tetragonal Ba<sub>2</sub>TaSnO<sub>6</sub> (P4/mmm), [110] axis strained uniaxially by +0.75%
functional: r²SCAN+SOC
cell volume per atom: 14.5 Å³/atom

triclinic VNIF<sub>3</sub> (P-1)
functional: PET-MAD-S 1.6+D3(BJ) (machine-learned potential)
cell volume per atom: 18.3 Å³/atom

rhombohedral tantalum diselenide (R-3m)
functional: DFT-LDA
cell volume per atom: 21.2 Å³/atom
observed: TaSe2 (P63/mmc): volume 21.58 Å³/atom (diffraction)

trigonal AsSeCl (P3m1), biaxially strained by -1.5% in the (0001) plane
functional: PET-MAD-S 1.6+D3(BJ) (machine-learned potential)
cell volume per atom: 23.2 Å³/atom

hexagonal AgV<sub>4</sub>GaC<sub>2</sub> (P-6m2)
functional: r²SCAN
cell volume per atom: 12.1 Å³/atom

tetragonal Y<sub>2</sub>IrAuC (P4/mmm)
functional: GGA-PBEsol
cell volume per atom: 18.7 Å³/atom

tetragonal AgTl<sub>2</sub>AsTe<sub>2</sub> (I-4m2)
functional: HSE
cell volume per atom: 33.6 Å³/atom

tetragonal Cs<sub>2</sub>RbKH<sub>4</sub> (P4/mmm)
functional: DFT-LDA
cell volume per atom: 26.0 Å³/atom

tetragonal Li<sub>2</sub>MgZnSb<sub>2</sub> (P-4m2)
functional: PET-OMat-S (machine-learned potential)
cell volume per atom: 23.4 Å³/atom

monoclinic Ag<sub>3</sub>Cd<sub>2</sub>BiO<sub>6</sub> (C2/m)
functional: DFT-LDA
cell volume per atom: 15.3 Å³/atom

Sr2IrCd (Cm), +2.25% biaxial strain in the (001) plane
functional: GGA-PBEsol
cell volume per atom: 34.6 Å³/atom

AlB2-type ZrB2 (P6/mmm), +0.5% biaxial strain in the (10-10) plane
functional: DFT-LDA
cell volume per atom: 10.0 Å³/atom
observed: unstrained ZrB2 (P6/mmm): volume 10.18 Å³/atom (diffraction)

rhombohedral Mg<sub>3</sub>Zn<sub>2</sub>S<sub>3</sub>Se<sub>2</sub> (R3m), at a pressure of 1 GPa
functional: CHGNet 0.3.0 (machine-learned potential)
cell volume per atom: 23.1 Å³/atom

hexagonal PtTe (P6<sub>3</sub>/mmc)
functional: GGA-PBEsol
cell volume per atom: 21.4 Å³/atom
observed: volume 19.93 Å³/atom (diffraction)

In6Al2P5As3 (Cm)
functional: GGA-PBEsol
cell volume per atom: 25.0 Å³/atom

tetragonal InAlSb<sub>2</sub> (P-4m2)
functional: HSE
cell volume per atom: 32.1 Å³/atom

monoclinic Rb<sub>2</sub>LiAgThO<sub>4</sub> (Cm)
functional: HSE12
cell volume per atom: 17.8 Å³/atom

NaAgYInI6 (R3)
functional: GGA-PBEsol
cell volume per atom: 37.9 Å³/atom

triclinic Cd<sub>4</sub>Hg<sub>2</sub>S<sub>4</sub>TeSe (P1)
functional: GGA-PBEsol
cell volume per atom: 26.9 Å³/atom

AgHg2InSe3S (Cm)
functional: GGA-PBEsol
cell volume per atom: 27.1 Å³/atom

rhombohedral Mg<sub>3</sub>Zr<sub>2</sub> (R-3m)
functional: rVV10
cell volume per atom: 23.3 Å³/atom

K3AlGa2Sb3H3 (Cm)
functional: DFT-LDA
cell volume per atom: 24.0 Å³/atom

monoclinic Ba<sub>2</sub>CaAl<sub>2</sub>As<sub>4</sub> (C2/m)
functional: OFR2
cell volume per atom: 26.3 Å³/atom

rhombohedral Sr<sub>2</sub>IrCu (R3m)
functional: SCAN+rVV10
cell volume per atom: 30.1 Å³/atom

monoclinic Sc<sub>3</sub>HfZr<sub>2</sub>Ni<sub>6</sub> (C2/m)
functional: GGA-PBEsol
cell volume per atom: 15.5 Å³/atom

orthorhombic NbWCN (Amm2)
functional: r²SCAN
cell volume per atom: 10.7 Å³/atom

tetragonal Sr<sub>2</sub>Ca<sub>2</sub>Sb<sub>2</sub>S (I4/mmm)
functional: DFT-LDA
cell volume per atom: 30.8 Å³/atom

orthorhombic K<sub>2</sub>AuBr<sub>3</sub>Cl (Amm2)
functional: HSE
cell volume per atom: 34.2 Å³/atom

tetragonal Ru<sub>2</sub>Ge<sub>3</sub> (P-4c2), at a pressure of 3 GPa
functional: PET-MAD-S 1.6 (machine-learned potential)
cell volume per atom: 15.0 Å³/atom
observed: Ru2Ge3 (P-4c2) at ambient pressure: volume 14.76 Å³/atom (diffraction)

cubic VFeCoZn (F-43m)
functional: r²SCAN-L
cell volume per atom: 11.4 Å³/atom

triclinic As<sub>2</sub>SnSe<sub>5</sub> (P1)
functional: optB88-vdW
cell volume per atom: 31.2 Å³/atom

Pb2Hg2Se3Te (P3m1)
functional: DFT-LDA
cell volume per atom: 33.1 Å³/atom